Formula, Space group, System, Functional, Remark, Result, observed
IrSe2, P-3m1, -, PBE+D3(BJ), -, ΔE_f -0.26 eV atom⁻¹, -
cubic perovskite barium titanate, -, -, PW91, -, B_0 166 GPa, bulk modulus 200 GPa (cubic perovskite)
ZrTa₄W₃C₈, "R3m, no. 160", (0001) in-plane biaxial strain of -2.4%, TPSS, -, mean atomic volume 10.8 Å^3/atom, -
lautite (CuAsS), -, (010) in-plane biaxial strain of -0.5%, LDA, -, mean atomic volume 18.4 Å^3/atom, unstrained CuAsS (Pnma): volume 19.37 Å³/atom (diffraction)
CsCl-type RbBr, Pm-3m, +1.5% uniaxial strain along [110], PW91, -, average electron effective mass 0.32 m0, -
MgZn₂O₃, "P6₃mc, no. 186", -, r2SCAN, -, ΔE_f -2.04 eV atom⁻¹, -
ordered KCl₀.₅Br₀.₅, "R3̄m, no. 166", (0001) in-plane biaxial strain of +2.25%, PBE, -, strain energy 2.495 meV per atom; mean biaxial stress (tension positive) 0.495 GPa, -
LaYAl₂O₆, "P4/mmm, no. 123", -, MS2, doubtful: it includes the strain energy of another functional's geometry, ΔE_f -3.50 eV atom⁻¹, -